α-Li3N, +1.5% biaxial strain in the (10-10) plane | PBEsol | computed band gap: 0.98 eV [measured: unstrained Li3N (P6/mmm): band gap 2.2 eV (300 K)]
Mg4PbSiO8 (F-43m, no. 216), +3% biaxial strain in the (111) plane, other dimensions held | PBEsol | mean distance to the nearest neighbour: 1.921 Å | shortest distance from Mg to its first shell of neighbours: 2.024 Å | longest distance from Mg to its first shell of neighbours: 2.272 Å
PdFe (R-3m, no. 166) | r2SCAN | net moment: 1.66 μB per atom [measured: PdFe (alloy, Fm-3m): saturation moment per atom 1.685 μB (magnetic induction)]
KEuPd5Cu5 (Cmm2, no. 35) | PET-OMat-S (machine-learned potential) | bulk modulus: 92 GPa
In4AsP3 (Cm), Cm order with 46% unlike pairs | PBEsol (remark: doubtful: it includes the strain energy of another functional's geometry) | energy relative to the Cm order with 42% unlike pairs: -0.869 meV/atom
KNbSe3 (R3m, no. 160) | SevenNet-0 (machine-learned potential) (remark: without LO-TO splitting) | top optical phonon: 264 cm⁻¹
NbNi3 (Pmmn, no. 59), +0.75% biaxial strain in the (001) plane | PBEsol | lattice constant a: 4.225 Å | lattice constant b: 5.081 Å | lattice constant c: 4.463 Å | density: 9.323 g/cm³ | mean distance to the nearest neighbour: 2.497 Å | shortest distance from Ni to its first shell of neighbours: 2.484 Å [measured: NbNi3 (Pmmn): a = 4.26, b = 5.116, c = 4.565 Å (diffraction, on the paper's own axes)]
Li3PS4 (I-42m), at 5 GPa | PBEsol | computed smallest direct gap: 2.861 eV
Sr2AgCrO4 (P4/mmm, no. 123) | PBE (remark: not the ground state) | energy of formation: -1.81 eV per atom
SnSb2Te4, 2D form, +1% biaxial strain in its plane | rSCAN | ionization potential: 5.05 eV
GeSO3 (P21/m, no. 11) | HSE06@PBE | computed smallest direct gap: 4.490 eV
Mn3GaP (Pm-3m, no. 221) | PBE (remark: not the ground state; doubtful) | density of states within about 0.2 eV of the Fermi level: 0.922 states/eV per atom